Simulation summary

With MACE-MPA-0 (machine-learned potential), we obtain for Cu2CdSiSe4 [#40] a lowest optical phonon at the zone centre (negative if imaginary) of -80.60 cm⁻¹. With MACE-MPA-0 (machine-learned potential), we obtain for hcp gallium [#194] a volume of 18.9 Å³/atom. Experiment gives Ga (Cmcm) a volume of 18.68 Å³/atom (257 K, diffraction). Calculations on lead iron tantalate [#123] (-1.2% biaxial strain in the (110) plane) with DFT (r2SCAN) (remark: not the ground state) yield a lattice constant a of 3.980 Å, a lattice constant c of 8.006 Å, a density of 9.786 g/cm³, a mean distance to the nearest neighbour of 2.113 Å, a shortest distance from Fe to its first shell of neighbours of 1.990 Å and a longest distance from Fe to its first shell of neighbours of 2.038 Å. Calculations on LiAgCrO4 [#82] with DFT-PBEsol (remark: without LO-TO splitting) yield a highest zone-center phonon of 878 cm-1. With mBEEF, we obtain for Rh2Pd3 [#166] (+0.8% uniaxial strain along [1-100]) a density of states within about 0.2 eV of the Fermi level of 1.560 states/eV per atom. With DFT (r2SCAN), we obtain for Ti2MnRh2NiGa2 [#115] an elastic constant C33 of 279.7 GPa, an elastic constant C44 of 114.2 GPa, a Poisson's ratio (Hill average) of 0.312, a longitudinal speed of sound in a polycrystal of 6.097 km/s, a transverse speed of sound in a polycrystal of 3.186 km/s and an elastic Debye temperature of 448.6 K. With AM05, we obtain for Cs2KRuC6N6 [Fm-3m] (remark: doubtful: it includes the strain energy of another functional's geometry) a formation energy of -0.08 eV/atom. Calculations on Sc2Zn3Si [#69] with DFT (r2SCAN) yield a formation energy of -0.52 eV/atom.